Q: What does GFN1-xTB (tight binding) give for SnSi2Ge3 (space group C2221)?
A: The shear modulus (VRH average) is 33.59 GPa, the Young's modulus (Voigt–Reuss–Hill average) is 87.65 GPa, the highest zone-center phonon frequency of the computed cell is 354.0 cm^-1, the E − E(C222 ordering) is -5.974 meV atom⁻¹, the polycrystalline Poisson's ratio ν (Hill average) is 0.305 and the empirically estimated Vickers hardness is 5.072 GPa.

Q: What does PBE give for CdFeSi<sub>2</sub> (space group No. 31) (P = 6 GPa)?
A: The average DOS within approximately ±0.2 eV of the Fermi level is 0.526 states/eV per atom.

Task: estimate the PBE result for Ni<sub>6</sub>CoPd (space group No. 123).
Answer: enthalpy of formation 0.0 eV/atom

Task: estimate the PET-OMAD-S (machine-learned potential) result for Hg2GeSe4 (space group Aem2).
Answer: bulk elastic modulus 33 GPa

Q: What does HSE06@PBE give for CdZn3O4 (space group Cm)?
A: The computed band gap E<sub>g</sub> is 1.9 eV.
When CdZn3O4 (alloy, P63mc) is measured, the band gap is 2.46 eV (film, near-band-edge luminescence).

Task: estimate the PBEsol result for Ir<sub>2</sub>La<sub>3</sub> (space group No. 148).
Answer: average DOS within approximately ±0.4 eV of the Fermi level 0.794 states/eV per atom

Task: estimate the PBEsol result for AlGaP<sub>2</sub> (space group No. 115) ((110) plane strained biaxially by -1.2%).
Answer: volume 20 Å3/atom

Task: estimate the LDA (VWN) result for Ge<sub>8</sub>SSe<sub>7</sub> (space group No. 6).
Answer: computed band gap E<sub>g</sub> 0.6 eV

Task: estimate the r2SCAN result for Ga<sub>2</sub>Ni<sub>3</sub>Sb<sub>2</sub> (space group No. 12).
Answer: average DOS within approximately ±0.2 eV of the Fermi level 0.442 states/eV per atom

Q: What does r2SCAN+rVV10 give for SnZnPbSe<sub>4</sub> (space group No. 82) (+2% uniaxial strain parallel to [001])?
A: The computed E<sub>g</sub>^dir is 1.394 eV.

Q: What does PBEsol give for NiCo<sub>4</sub>Fe<sub>5</sub> (space group No. 65)?
A: The unit-cell edge length a is 3.941 Å, the unit cell dimension b is 19.68 Å, the c-axis length is 2.828 Å, the density is 8.688 g/cc, the mean NN distance is 2.415 Å and the shortest Fe–X distance (X in the first shell) is 2.407 Å.

Task: estimate the PBEsol result for In2GaAlN4 (space group P21) (+4.5% shear strain between [100] and [010]).
Answer: lowest zone-center optical phonon frequency (negative if imaginary) 97.41 cm^-1

Q: What does vdW-DF2 give for Co<sub>2</sub>Fe (space group No. 160) ((10-10) plane strained biaxially by -1.5%)?
A: The net magnetization is 1.8 Bohr magnetons per atom.

Q: What does PBE give for Sn<sub>3</sub>HfO<sub>8</sub> (space group No. 6)?
A: The volume is 19 Å3/atom.

Task: estimate the PBE result for NbTaLu<sub>2</sub>O<sub>8</sub> (space group No. 3).
Answer: unit-cell edge length a 5.099 Å, unit cell dimension b 5.488 Å, c-axis length 5.280 Å, density 8.496 g/cc, mean NN distance 1.979 Å and angle β between the conventional lattice vectors a and c 95.94 degrees

Task: estimate the SevenNet-l3i5 (machine-learned potential) result for Sn<sub>3</sub>GeSi<sub>2</sub> (space group No. 156) ((10-10) plane strained biaxially by +1%).
Answer: strain energy 1.527 meV atom⁻¹ and ⟨σ<sub>∥</sub>⟩ (tension positive) 0.862 GPa